Simulation summary

HSE06 gives monoclinic PdNi$_{3}$Sn$_{3}$ (space group Cm) an average DOS within approximately ±0.2 eV of the Fermi level of 0.384 states/eV per atom.
SCAN predicts that cubic Hf$_{2}$Co$_{6}$B (space group Fm$\bar{3}$m) (+0.75% isotropic strain within the (001) plane) has an average DOS within approximately ±0.2 eV of the Fermi level of 0.265 states/eV per atom, a spin polarisation in the vicinity of the Fermi level of -86.57 % and a largest atomic spin magnetic moment of 0.781 μB.
rSCAN gives tetragonal VAu (space group P4/mmm) (+1.5% strain applied along the [001] axis) an average DOS within approximately ±0.2 eV of the Fermi level of 1.174 states/eV per atom and an average Fermi velocity of 3.582 10⁵ m/s.
PBEsol gives L12 TiAl$_{3}$ (-3% strain along [110], no Poisson relaxation) an average DOS within approximately ±0.2 eV of the Fermi level of 0.577 states/eV per atom, an average Fermi velocity of 5.185 10⁵ m/s, a strain-induced change in total energy of 10.71 meV per atom and a uniaxial stress (tension positive) of -7.670 GPa.
r2SCAN gives tetragonal ZrIrGa$_{5}$ (space group P4/mmm) (+2% isotropic strain within the (001) plane) an average DOS within approximately ±0.2 eV of the Fermi level of 0.379 states/eV per atom and an avg. in-plane stress (+ = tension) of 3.477 GPa.
r2SCAN predicts that tetragonal Nb$_{4}$Al$_{3}$ (space group I4/mmm) (-1.5% isotropic strain within the (001) plane) has an average DOS within approximately ±0.2 eV of the Fermi level of 0.833 states/eV per atom, a strain-induced change in total energy of 6.837 meV per atom and an avg. in-plane stress (+ = tension) of -4.016 GPa.
PBEsol predicts that orthorhombic V$_{2}$Co$_{3}$ (space group Cmcm) has an average DOS within approximately ±0.2 eV of the Fermi level of 1.227 states/eV per atom, a G$_{Hill}$ of 56.85 GPa, a polycrystalline Young's modulus (Hill) of 158.0 GPa, a Hill-averaged Poisson ratio of 0.390, a polycrystalline longitudinal elastic wave velocity v$_{l}$ of 6.130 km s⁻¹ and a shear sound speed (polycrystalline) of 2.606 km s⁻¹.
PBEsol predicts that tetragonal V$_{2}$RuNi$_{3}$ (space group P4/mmm) has an average DOS within approximately ±0.2 eV of the Fermi level of 1.264 states/eV per atom, a G$_{Hill}$ of 109.0 GPa, a polycrystalline Young's modulus (Hill) of 284.9 GPa, a C$_{11}$ of 424.5 GPa, a C$_{12}$ of 127.8 GPa and a C$_{13}$ of 187.7 GPa.
HISS+SOC predicts that trigonal Ti$_{3}$TaCd$_{2}$C$_{2}$ (space group P3m1) has an average DOS within approximately ±0.2 eV of the Fermi level of 0.391 states/eV per atom.
HSE06 gives Mn5Si2Al (space group I4/mmm) (remark: doubtful: it relaxed to a cell whose proportions differ from the given one's by over 8%) an average DOS within approximately ±0.2 eV of the Fermi level of 0.317 states/eV per atom, a spin polarisation in the vicinity of the Fermi level of -32.19 % and a largest atomic spin magnetic moment of 4.041 μB.
MS0 gives AuCd-type MoPt (-0.5% strain applied along the [100] axis) an average DOS within approximately ±0.2 eV of the Fermi level of 0.600 states/eV per atom, an average Fermi velocity of 4.190 10⁵ m/s, a strain-induced change in total energy of 0.655 meV per atom and a uniaxial stress (tension positive) of -2.796 GPa.
Experimentally, LiMnAs (tetragonal, antiferromagnetic, P4/nmm) has an ordered moment of 3.72 μB (for Mn, 1.6 K, neutron powder diffraction). PBEsol predicts that tetragonal LiMnAs (space group P4/nmm) (remark: not the ground state) has an average DOS within approximately ±0.2 eV of the Fermi level of 0.480 states/eV per atom, a spin polarisation in the vicinity of the Fermi level of -52.62 %, a largest atomic spin magnetic moment of 2.694 μB, a MCA energy (positive for easy-axis anisotropy) of -0.119 meV per atom, a MAE density (easy axis if positive) of -1.434 MJ/m³ and an orbital moment m$_{orb}$ of the most strongly magnetic element of 0.022 μB.
rev-vdW-DF2 gives orthorhombic ScGe$_{2}$ (space group Cmcm) an average DOS within approximately ±0.2 eV of the Fermi level of 0.406 states/eV per atom.
PBEsol predicts that monoclinic PtCoAl (space group C2/m) has an average DOS within approximately ±0.2 eV of the Fermi level of 0.899 states/eV per atom, a spin polarisation in the vicinity of the Fermi level of -61.35 %, a G$_{Hill}$ of 84.99 GPa, a polycrystalline Young's modulus (Hill) of 224.2 GPa, a largest atomic spin magnetic moment of 1.379 μB and a Hill-averaged Poisson ratio of 0.319.
vdW-DF2 predicts that Lu2FeGaC (space group P4/mmm) has an average DOS within approximately ±0.2 eV of the Fermi level of 0.689 states/eV per atom.
PBEsol gives orthorhombic RuCo$_{4}$Ag$_{3}$ (space group Pmmm) (lattice fixed to that of RuCo$_{4}$Ni$_{3}$) an average DOS within approximately ±0.2 eV of the Fermi level of 1.235 states/eV per atom, a spin polarisation in the vicinity of the Fermi level of -25.34 % and a largest atomic spin magnetic moment of 1.321 μB.
TM gives monoclinic Y$_{4}$Co$_{2}$InGa$_{3}$ (space group Cm) (-1.5% strain applied along the [010] axis) an average DOS within approximately ±0.2 eV of the Fermi level of 0.809 states/eV per atom.
EV93 gives orthorhombic TaW$_{2}$B$_{4}$ (space group Immm) an average DOS within approximately ±0.2 eV of the Fermi level of 0.303 states/eV per atom.
vdW-DF2 gives monoclinic Zr$_{4}$PdSi$_{4}$ (space group C2/m) an average DOS within approximately ±0.2 eV of the Fermi level of 0.558 states/eV per atom.
PBEsol gives AgCu2Al (space group P4/mmm) an average DOS within approximately ±0.2 eV of the Fermi level of 0.287 states/eV per atom, an average Fermi velocity of 10.89 10⁵ m/s, a G$_{Hill}$ of 42.36 GPa, a polycrystalline Young's modulus (Hill) of 115.3 GPa, a C$_{11}$ of 176.3 GPa and a C$_{12}$ of 102.7 GPa.
HSE06 gives TiRu4Ge3 (space group I4/mmm) an average DOS within approximately ±0.2 eV of the Fermi level of 0.126 states/eV per atom.
OFR2 predicts that orthorhombic NiGe (sheared by +0.75% between the [010] and [100] axes) has an average DOS within approximately ±0.2 eV of the Fermi level of 0.319 states/eV per atom.
LDA gives Fe2CoGe (space group F-43m) (+2% biaxial strain in the (110) plane) an average DOS within approximately ±0.2 eV of the Fermi level of 0.536 states/eV per atom, an average Fermi velocity of 3.424 10⁵ m/s, a spin polarisation in the vicinity of the Fermi level of 20.51 %, a largest atomic spin magnetic moment of 2.513 μB, a MCA energy (positive for easy-axis anisotropy) of -0.018 meV per atom and a MAE density (easy axis if positive) of -0.263 MJ/m³.
PBEsol predicts that Ag2Nb2SeS5 (space group Cm) has an average DOS within approximately ±0.2 eV of the Fermi level of 0.082 states/eV per atom.
v2-sregTM predicts that HfZrTiTe6 (space group Cm) has an average DOS within approximately ±0.2 eV of the Fermi level of 0.316 states/eV per atom.
r2SCAN predicts that rhombohedral CrTi$_{2}$HfN$_{4}$ (space group R3m) has an average DOS within approximately ±0.2 eV of the Fermi level of 0.296 states/eV per atom, a spin polarisation in the vicinity of the Fermi level of -19.93 % and a largest atomic spin magnetic moment of 2.462 μB.
r2SCAN predicts that hexagonal RbNbBr$_{3}$ (space group P6$_{3}$/mmc) (remark: doubtful: a missing or small moment may come from starting with too little spin, or none) has an average DOS within approximately ±0.2 eV of the Fermi level of 0.093 states/eV per atom.
rSCAN gives trigonal ZrRuAs (space group P31m) (lattice fixed to that of ZrRuP) an average DOS within approximately ±0.2 eV of the Fermi level of 0.600 states/eV per atom.
MS-B86bl predicts that rhombohedral Hf$_{3}$RuC$_{2}$N$_{2}$ (space group R$\bar{3}$m) (remark: doubtful: the k-mesh, or the interpolation on it, may be too coarse) has an average DOS within approximately ±0.2 eV of the Fermi level of 0.305 states/eV per atom.
rSCAN gives trigonal NbIr$_{2}$Cu$_{3}$Al$_{2}$ (space group P3m1) an average DOS within approximately ±0.2 eV of the Fermi level of 0.490 states/eV per atom.
revTPSS gives tetragonal ordered AlTe$_{0.5}$S$_{0.5}$ (space group P4/mmm) (lattice fixed to that of Hg$_{2}$TeS) an average DOS within approximately ±0.2 eV of the Fermi level of 0.379 states/eV per atom and an average Fermi velocity of 8.262 10⁵ m/s.
WC predicts that tetragonal SrY$_{4}$Ag$_{5}$ (space group P4/mmm) (remark: doubtful) has an average DOS within approximately ±0.2 eV of the Fermi level of 0.689 states/eV per atom.